optB88-vdW run on BaAg2Ga3 (P6/mmm) finished: atomic volume = 22 A^3/atom
SCAN run on Cs2TiF6 (Fm-3m, No. 225) finished: atomic volume = 20 A^3/atom; vs measured: Cs2TiF6 (P-3m1): volume 18.59 Å³/atom (295 K, diffraction)
SevenNet-l3i5 (machine-learned potential) run on Pd2AgGa (P4/mmm, No. 123) finished: atomic volume = 16 A^3/atom
HSE06+D3 run on HP1-SiS2 (P2_1/c, No. 14), at 2 GPa finished: atomic volume = 21 A^3/atom; vs measured: SiS2 (I-42d) at ambient pressure: volume 21.34 Å³/atom (diffraction)
mBEEF run on Mg3HfTi2N6 (C2/m) finished: atomic volume = 10 A^3/atom
GGA-PBEsol run on Ge3Pb11 (R3m, No. 160) finished: atomic volume = 37 A^3/atom
r²SCAN run on B8 AlAs finished: atomic volume = 18 A^3/atom; vs measured: AlAs (F-43m): volume 22.67 Å³/atom (diffraction)
rigid-ion Morse (force field) run on Zn2SiO4 (I-42d, No. 122) finished: atomic volume = 11 A^3/atom; vs measured: Zn2SiO4 (R-3): volume 12.52 Å³/atom (diffraction)